* IrBaAs (space group P213): r2SCAN+rVV10 formation energy -0.9 eV/atom
* TaTiB4 (space group P6/mmm): r2SCAN meta-GGA net magnetic moment 0.0 μB/atom
* V2O5 (space group P4/n): PBE0 volume 14 Å³/atom; vs expt.: V2O5 (Pmmn): volume = 12.80 Å³/atom (292 K, diffraction)
* Lu3BO12C3 (space group R-3c): r2SCAN meta-GGA (remark: without LO-TO splitting) highest zone-center phonon frequency 1619 cm-1